Simulation summary

rhombohedral VIn<sub>2</sub>MgO<sub>6</sub> (#146), neutral indium monovacancy (site 2 of 2), supercell size: 40 atoms
functional: HSE06
net spin moment of the cell: 1 μB
largest spin moment on one atom: 0.977 μB

SrGe<sub>2</sub>As<sub>2</sub>, neutral arsenic monovacancy in a sheet, supercell size: 35 atoms
functional: PBEsol
remark: doubtful: the moment doesn't fit the electron count, so bands are partly filled on this k-mesh
net spin moment of the cell: 0.500 μB
largest spin moment on one atom: 0.021 μB

orthorhombic Zn<sub>2</sub>PdLaSi (#44), (100) facet, 8.5 Å slab
functional: HISS
calculated band gap: 0.00 eV

Ni2AuInSb (P3m1), (11-20) surface, 6.3 Å film
functional: r2SCAN
surface energy: 1.02 J/m²

tetragonal CuPt<sub>4</sub>Co<sub>3</sub> (#123), (110) facet, 7.6 Å slab
functional: r2SCAN
work function: 5.08 eV

tetragonal Au<sub>2</sub>MgCaBa (#119), zinc at the magnesium position, 1 out of 5
functional: r²SCAN+SOC
remark: doubtful: it includes the strain energy of another functional's geometry
substitution energy: 0.16 eV

AgInSe2 (Pna21), (010) surface, 4.3 Å film
functional: HSE06
calculated band gap: 2.52 eV
experiment: bulk AgInSe2 (chalcopyrite, I-42d): band gap = 1.22 eV (13 K, optical absorption)

cubic In<sub>2</sub>Ge (#225), (110) facet, 4.8 Å slab
functional: r2SCAN
surface energy: 0.51 J/m²

Ga2S3, Co substituting for Ga (6-fold site) in a sheet, 1 in 16
functional: PBEsol
remark: doubtful
electron affinity: 4.94 eV

1T-titanium ditelluride (#164)
functional: vdW-DF-cx
density of states within about 0.4 eV of the Fermi level: 0.529 states/eV per atom

Ga3Al2Sb5 (C2), (100) surface, 4.8 Å film
functional: HSE06
calculated smallest direct gap: 0.414 eV
experiment: Al0.4Ga0.6Sb (alloy, F-43m): band gap = 1.16 eV (300 K, cast ingot, p-type 8.6e17 to 2.8e18 cm-3, optical)

tetragonal Ni<sub>14</sub>MoGe (#123), copper at the nickel position (site 4 of 5), 1 out of 28
functional: PBEsol
density of states within about 0.4 eV of the Fermi level: 1.419 states/eV per atom
net spin moment of the cell: 5.463 μB
largest spin moment on one atom: 0.534 μB

rock-salt MgSe (Fm-3m)
functional: LC-ωPBE
calculated widest gap near the Fermi level: 7.706 eV
calculated gap between filled and empty levels: 7.706 eV
experiment: MgSe (zinc blende, F-43m): band gap = 4.05 eV (300 K)

Ti2VMoC4 (R3m)
functional: HSE06
density of states within about 0.2 eV of the Fermi level: 0.346 states/eV per atom

hexagonal Al<sub>3</sub>PtY<sub>3</sub>Ge<sub>2</sub> (#189), (10-10) facet, 12.0 Å slab
functional: PBEsol
density of states within about 0.2 eV of the Fermi level: 0.272 states/eV per atom

stannite Cu2ZnGeSe4 (I-42m), Na substituting for Cu, 1 in 8
functional: HSE06
substitution energy: -0.76 eV

TiNbSe (P4/nmm)
functional: HSE06+D3(BJ)
density of states within about 0.4 eV of the Fermi level: 0.452 states/eV per atom

hexagonal In<sub>3</sub>Pt<sub>2</sub>La<sub>3</sub> (#189), (10-10) facet, 20.2 Å slab
functional: optPBE-vdW
remark: doubtful: it includes the strain energy of another functional's geometry
surface energy: 1.14 J/m²

orthorhombic lithium manganate(V) (Li<sub>3</sub>MnO<sub>4</sub>) (#31), fluorine at the oxygen position (site 1 of 3), doped with 6.25% fluorine
functional: PBEsol
calculated widest gap near the Fermi level: 1.168 eV
calculated gap between filled and empty levels: 1.168 eV

orthorhombic AuAsTe (#62), (110) facet, 8.5 Å slab
functional: r2SCAN
work function: 5.07 eV

cubic Al<sub>8</sub>Rh<sub>3</sub>Ni (#221)
functional: HSE06
calculated band gap: 0.00 eV

trigonal MgCa<sub>2</sub>S<sub>3</sub> (#164)
functional: HSE06
calculated band gap: 3.56 eV

hexagonal InK<sub>6</sub>Te<sub>4</sub>Cl (#186)
functional: DD-PBE0
calculated widest gap near the Fermi level: 3.541 eV
calculated gap between filled and empty levels: 3.541 eV

L12 TiPd3 (Pm-3m)
functional: r2SCAN
volume: 14.8 Å³ per atom
experiment: volume = 13.94 Å³/atom (diffraction)